Q: What does r2SCAN, without spin-orbit coupling, over all directions give for BiIn₈Ga₁₆Al₇O₄₈ [C2]?
A: The mean electron mass is 0.39 electron masses.

Task: estimate the r2SCAN result for barium orthovanadate [R3̄m].
Answer: depth of the self-trapped electron's level 1.74 eV, electron self-trapping energy 0.72 eV and depth of the level of an electron self-trapped on V 1.74 eV

Q: What does r2SCAN give for the (001) surface plane of YCoGa₅ intermetallic [P4/mmm] (remark: on the YGa side of (001), O next to Y, H to Ga and Y)?
A: The barrier to splitting adsorbed H2O in r2SCAN is 0.70 eV, the energy of H2O's fragments side by side in r2SCAN is -1.04 eV and the transition-state energy for splitting H2O in r2SCAN is -0.134 eV.

Q: What does r2SCAN+U give for HoFe3(BO3)4 [R32]?
A: The energy of formation is -2.5 eV per atom.

Q: What does r2SCAN give for the Si interstitial (Siᵢ) in HfTi₂C₂ (hafnium titanium carbide) [R3̄m]?
A: The binding energy of one added Si atom is 0.78 eV, the volume that one added Si atom takes up is 11.8 Å³ and the change of the cell's net moment with one Si atom added is 1.49 μB.

Task: estimate the RPBE result for Pd₃Bi intermetallic [Pmma].
Answer: adsorption energy of H by RPBE -0.42 eV

Q: What does r2SCAN+rVV10 give for KTbSe₄ (potassium terbium selenide) [P4/nbm] (remark: 4f moments left out)?
A: The net moment is 0.0 μB per atom.

Task: estimate the DD-r2SCANH with spin-orbit coupling result for barium metagermanate [P2₁/c].
Answer: calculated band gap 6.9 eV

Q: What does r2SCAN give for the (112) surface plane of MnPd₃Cu₄ intermetallic [Pmm2]?
A: The surface energy is 1.5 J/m².

Q: What does HSE06 give for SrCa(CO₃)₂ [Pmc2₁]?
A: The calculated band gap is 6.8 eV.

Q: What does r2SCAN give for La₂MoO₅ (lanthanum molybdenum oxide) [P4/m]?
A: The energy of formation is -3.2 eV per atom.

Task: estimate the HSE06 result for monoclinic HfO2 [P21/c].
Answer: calculated least direct gap 5.77 eV and calculated band gap with spin-orbit coupling 5.69 eV
Measurements on it find a smallest direct gap of 5.61 eV (monoclinic, powder, 300 K, diffuse reflectance) and a band gap of 5.8 eV (monoclinic).

Q: What does r2SCAN give for BaY2O4 [Pnma]?
A: The shear modulus is 64 GPa and the Young's modulus is 163 GPa.
Measurements on it find a Young's modulus of 108 GPa (orthorhombic).

Q: What does DD-r2SCANH with spin-orbit coupling give for Li₂SrGeS₄ [I4̄2m]?
A: The calculated band gap is 4.0 eV.
Experiment gives it a band gap of 3.75 eV (powder, optical absorption edge).

Q: What does r2SCAN give for Bi₂S₆O₂₁ [P1̄]?
A: The net moment is 0.0 μB per atom.

Task: estimate the r2SCAN result for TiBe12 [I4/mmm].
Answer: density 2.33 g/cm³, energy above competing phases -2 meV/atom, cohesive energy 4.02 eV/atom and states at Fermi level 0.22 per eV per atom
Measurements on it find a density of 2.25 g/cm³ (D2b).

Task: estimate the r2SCAN+rVV10 result for TaNb3Se2 [C2/m].
Answer: density 9.23 g/cm³, energy above competing phases 8 meV/atom, cohesive energy 6.30 eV/atom and states at Fermi level 0.49 per eV per atom

Task: estimate the the study of adsorption in BEEF-vdW (on RPBE's structures) result for the (010) surface plane of La₂Al₃Si (lanthanum aluminum silicide) [Pmm2] (slab: large).
Answer: spread of the adsorption energy of S over BEEF-vdW's ensemble 0.27 eV

Q: What does r2SCANh give for Sr₂₄Ti₇O₃₆(CO₄) [I4̄m2]?
A: The density is 4.81 g/cm³ and the energy above competing phases is 79 meV/atom.

Q: What does r2SCAN give for HfZr₂Al₄C₆ (hafnium zirconium aluminum carbide) [R3̄m]?
A: The calculated band gap is 0.0 eV.

Task: estimate the r2SCAN result for Mg₈Al₁₅RuO₃₂ (magnesium aluminum ruthenium oxide) [R3̄m].
Answer: density 3.76 g/cm³, energy above competing phases 14 meV/atom and cohesive energy 6.08 eV/atom

Q: What does r2SCAN give for a (010)-oriented Li₃CuMg₈In₄S₁₆ surface [Cm]?
A: The surface energy is 0.6 J/m².

Task: estimate the r2SCAN result for a neutral Cr-site vacancy (VCr) in KCr₃S₅ (potassium chromium sulfide) [C2/m] (Cr-rich).
Answer: defect formation energy 4.5 eV

Task: estimate the r2SCAN+U+rVV10 result for the (103) surface plane of EuGdCuO₄ (europium gadolinium copper oxide) [I4mm].
Answer: surface energy 1.3 J/m²